Q: What does r²SCAN0 give for the neutral Ga vacancy in copper scandium gallium oxide (Cu2ScGaO4) (space group P-3m1) (32-atom cell)?
A: The computed largest eigenvalue gap in the neighborhood of the Fermi level is 1.762 eV, the computed energy gap between occupied and unoccupied states is 0.000 eV, the total spin moment ms of the cell is 3 μ_B and the largest local spin magnetic moment μ_spin is 0.315 μ_B.

Q: What does GGA-PBE give for MoWO4 (space group Pc)?
A: The density of electronic states g(E) within roughly 0.4 eV on either side of the Fermi level is 0.224 states/eV per atom.

Task: estimate the AM05 result for the (001) face of alpha-Sr2VO4 (space group I4/mmm) (12.6 Å film).
Answer: WF 1.23 eV

Q: What does GGA-PBEsol give for the (001) face of platinum digermanide (space group Pnnm) (7.3 Å film)?
A: The γ_surf is 1.22 J m⁻².

Q: What does GGA-PBE give for the (11-20) face of hexagonal vanadium diboride (4.5 Å film)?
A: The WF is 5.36 eV.
Experimentally, VB2 (P6/mmm) has a work function of 3.88 eV.

Task: estimate the GGA-PBEsol result for the (11-20) face of ordered InP0.2As0.8 (space group R3m) (8.6 Å film).
Answer: computed band gap 0.92 eV

Task: estimate the GGA-PBE result for the (001) face of rock-salt lead selenide (space group Fm-3m) (15.4 Å film).
Answer: ionization potential 4.55 eV

Task: estimate the GGA-PBEsol result for the (001) face of Au4Cu intermetallic (space group C2/m) (17.5 Å film) (remark: doubtful: it includes the strain energy of another functional's geometry).
Answer: γ_surf 1.13 J m⁻²
In the lab, Cu0.2Au0.8 (alloy) shows a mean surface energy of 1.14 J/m² (1123 K).

Task: estimate the PBE0 result for Ga on the Si site (site 1 of 2) in alpha-silicon nitride (1 in 12) (remark: doubtful).
Answer: total spin moment ms of the cell 0.000 μ_B and largest local spin magnetic moment μ_spin 0.006 μ_B

Task: estimate the r2SCAN meta-GGA result for barium strontium tin oxide (Ba3SrSn4O12) (space group P-42m) (remark: doubtful: it includes the strain energy of another functional's geometry).
Answer: mixing energy relative to SrSnO3 and BaSnO3 in the I4/mcm structure 10.23 meV atom⁻¹

Q: What does r2SCAN meta-GGA give for Cl substituting for N (site 2 of 4) in W6MoN7 (space group P-6m2) (14.3% Cl)?
A: The density of electronic states g(E) within roughly 0.4 eV on either side of the Fermi level is 0.469 states/eV per atom.

Task: estimate the GGA-PBE result for the (110) face of Ti3Pd5 intermetallic (space group P4/mmm) (4.7 Å film).
Answer: density of electronic states g(E) within roughly 0.2 eV on either side of the Fermi level 1.059 states/eV per atom

Task: estimate the DFT-LDA result for the (10-10) face of ordered Ge0.75Si0.25 (space group P6_3mc) (3.4 Å film, hydrogen-capped).
Answer: ionization potential 4.94 eV

Q: What does GGA-PBE give for the (010) face of PtCuSn2 intermetallic (space group Pnnm) (3.6 Å film)?
A: The mean nearest-neighbour (NN) spacing is 2.652 angstrom, the height difference between the highest and lowest nuclei in the film is 1.795 angstrom and the shortest nearest-neighbor distance is 2.651 angstrom.

Q: What does GGA-PBEsol give for In6GaB2Al3Sb12 (space group P1)?
A: The ρ is 5.427 g/cm^3, the mean nearest-neighbour (NN) spacing is 2.560 angstrom, the a is 8.738 angstrom, the cell length b is 9.783 angstrom, the unit-cell parameter c is 9.789 angstrom and the average nearest-neighbor distance around Ga (CN = 4) is 2.715 angstrom.

Q: What does PBEsol+D3 give for MgSn3O4 (space group Amm2)?
A: The direction-averaged hole mass mh (harmonic mean) is 0.873 m0, the arithmetic mean of the Voigt and Reuss shear moduli is 22.66 GPa and the modulus of elasticity (Hill average) is 57.60 GPa.

Q: What does DFT-LDA give for Hf2CN (space group P4/mmm)?
A: The average volume per atom is 11.6 Å3/atom.

Task: estimate the PBE+D3(BJ) result for a nanosheet of MoSSe (space group P6_3mc) (5 layers).
Answer: cleavage energy Ecl 0.67 J m⁻²

Q: What does DFT-LDA give for the (10-10) face of LiMg2 intermetallic (space group R32) (9.5 Å film)?
A: The WF is 2.73 eV.

Q: What does DFT-LDA give for B substituting for Al (next to 1 Ag and 11 Al) in AgAl5 (space group P2/m) (1 in 30)?
A: The substitution energy is 1.84 eV.

Q: What does r²SCAN+rVV10 give for a nanosheet of GeSb2Se2Te2 (space group R3m) (1 layer)?
A: The cleavage energy Ecl is 0.37 J m⁻².

Q: What does GGA-PBEsol give for the (001) face of TaNb2Al9 intermetallic (space group Immm) (17.2 Å film)?
A: The WF is 4.38 eV.

Q: What does GGA-PBEsol give for the (11-20) face of rhombohedral bismuth (4.5 Å film)?
A: The WF is 4.06 eV.
As measured, Bi (R-3m) has a work function of 4.4 eV (average of many determinations).

Task: estimate the GGA-PBE result for the (001) face of FeSi-type ruthenium monosilicide (space group P2_13) (9.5 Å film).
Answer: γ_surf 2.08 J m⁻²

Task: estimate the GGA-PBEsol result for potassium hexafluororhodate(IV) (space group P-3m1).
Answer: a 5.713 angstrom, unit-cell parameter c 4.648 angstrom, ρ 3.730 g/cm^3, mean nearest-neighbour (NN) spacing 2.121 angstrom and shortest nearest-neighbor distance 1.917 angstrom
Experimentally, K2RhF6 (P-3m1) has a = 5.74, c = 4.65 Å.

Q: What does GGA-PBE give for Rb3Bi (space group P63/mmc)?
A: The a is 6.537 angstrom and the unit-cell parameter c is 11.59 angstrom.
Experiment gives it a = 6.42, c = 11.46 Å (Na3As type, low-temperature phase, below 503 K).

Q: What does revPBE+D3(BJ) give for a sheet of InGaSe2 (space group R3m) (1 layer)?
A: The cleavage energy Ecl is 0.49 J m⁻².

Q: What does DFT-LDA give for the (11-20) surface of ScZnAlO4 (space group R3m) (6.4 Å film)?
A: The mean nearest-neighbour (NN) spacing is 1.867 angstrom, the height difference between the highest and lowest nuclei in the film is 5.104 angstrom and the shortest nearest-neighbor distance is 1.759 angstrom.

Task: estimate the HSE06@PBE result for arsenic trisulfide (space group P-1).
Answer: computed band gap 2.36 eV
Experimentally, As2S3 (amorphous) has an optical gap of 2.27 eV.

Task: estimate the GGA-PBE result for the (11-20) face of titanium molybdenum nitride (TiMoN2) (space group P-6m2) (7.1 Å film).
Answer: density of electronic states g(E) within roughly 0.2 eV on either side of the Fermi level 0.649 states/eV per atom

Task: estimate the PW91 result for rock-salt titanium nitride (space group Fm-3m).
Answer: density of electronic states g(E) within roughly 0.2 eV on either side of the Fermi level 0.428 states/eV per atom and average Fermi velocity 6.968 10⁵ m/s

Q: What does revTPSS give for the (010) face of ordered PbS0.8Se0.2 (space group Immm) (5.9 Å film)?
A: The ionization potential is 4.31 eV.